r²SCAN+rVV10 gives the (110) surface of half-Heusler LiCdAs (F-43m) a surface energy σ of 0.70 J/m².
DFT-r2SCAN predicts that NiV2S4 (nickel vanadium sulfide) (C2/m) has a calculated band gap E_g of 0.00 eV.
DFT-r2SCAN gives Ca2 P2 Se6 (P2_1/c) a volume of 25.3 A^3/atom. As measured, Ca2 P2 Se6 (P21/c) has a volume of 24.90 Å³/atom (diffraction).
r²SCAN+rVV10 gives F1 I1 Rb1 (I4/mmm) a density of 4.35 g/cc, an energy relative to the most stable decomposition products of 25 meV per atom and a cohesive energy E_c of 2.99 eV/atom.
HSE06 with charged-cell correction predicts that MoS2, doped with 10^19.4 cm⁻³ Nb, grown at 1100 °C with anion share 0.9 has an acceptor transition level relative to the VBM of 0.167 eV.
VASP (PBEsol with hybrid band edges) predicts that niobium-doped MoSe2 with a dopant concentration of 10^20.5 cm⁻³, annealed at 800 °C after growth at 1000 °C, an anion share of 0.5 and a hydrogen partial pressure of 10^−1.5 bar has a log₁₀ of the valence-band hole concentration in cm⁻³ of 20.50, an acceptor transition level relative to the VBM of 0.147 eV, a common logarithm of the solubility per cubic centimeter of 20.69 and a supersaturation (μ − μ_sat) of -0.107 eV.
RPBE predicts that the (103) surface of HoNi2Si2 (I4/mmm) has a ΔE_H (RPBE) of -0.26 eV.
DFT-r2SCAN predicts that Pt4AuSi (I4/mcm) has a formation energy from the elements of -0.24 eV/atom.
r²SCAN+rVV10 predicts that the intermetallic CaThIr (110) surface (F-43m) has a surface energy σ of 1.02 J/m².
HSE06 defect energies in mass action gives niobium-doped WS2 with a dopant concentration of 10^18.7 cm⁻³, grown at 900 °C and anion share 0.65 (remark: an upper limit) a log10(compensating charge concentration [cm^-3]) of 12.
DFT-r2SCAN predicts that Ag3 Br3 Cs2 Te1 (P2_1) has a formation energy from the elements of -1.03 eV/atom.
r²SCAN+rVV10 gives Tl2S (thallium sulfide) (P-3m1) a formation energy from the elements of -0.40 eV/atom. In experiments on Tl2S (anti-CdI2 type), the formation enthalpy is -97 kJ/mol.
r²SCAN+rVV10 gives the (010) surface plane of TaNbO5 (tantalum niobium oxide) (Cm) an E_vac − E_VBM (semilocal DFT) of 6.97 eV and a semilocal EA of 4.33 eV.
VASP (PBE) gives 0.8 µm of (GeSi)(Si), doped to 1e16 cm⁻³ a V_(BR) of 19.6 V, an electron drift velocity v_n at electrical breakdown of 0.916 10⁷ cm/s and an electric field for a hole ionisation coefficient of 10⁴ cm⁻¹ of 0.263 MV/cm.
r²SCAN+rVV10 predicts that the Ba3 Po2 Sc1 Se3 (11-20) surface (P6_3/mcm) has a work function of 2.20 eV.
DFT-r2SCAN gives the intermetallic Er2Pt (001) surface (Pnma) a surface energy σ of 1.11 J/m².
DFT-r2SCAN gives CaCu5 (P6/mmm) a density of 6.72 g/cc, a cohesive energy E_c of 3.71 eV/atom and a density of states at the Fermi level of 0.384 per eV per atom.
an estimate of Eu²⁺'s light (r²SCAN+U ΔSCF and a learned potential's force constants, scaled to measurement) gives fluorite-type BaBr2 (Fm-3m) an estimated Eu²⁺ 5d–4f emission energy of 3.14 eV.
r²SCAN+rVV10 predicts that NiPdO4 (nickel palladium oxide) (P2/c) has a density of 6.77 g/cc and a cohesive energy E_c of 4.12 eV/atom.
DFT-r2SCAN gives MgPdZn2 (I4/mmm) a magnetization M of 0.00 μ_B/atom.
r²SCAN+D4 gives F1 Ge1 N1 (R-3m) a volume of 13.0 A^3/atom.
r²SCAN+rVV10 gives Pd2Pt5Rh2Te8 (Cm) a magnetization M of 0.00 μ_B/atom.
r²SCAN+rVV10 gives intermetallic BaThBi4 (Cmcm) a density of 9.75 g/cc, an energy relative to the most stable decomposition products of 37 meV per atom, a cohesive energy E_c of 3.84 eV/atom and a density of states at the Fermi level of 0.47 per eV per atom.
DFT-PBE predicts that the intermetallic Sr3Pb (100) surface (Pm-3m) has a work function of 2.36 eV.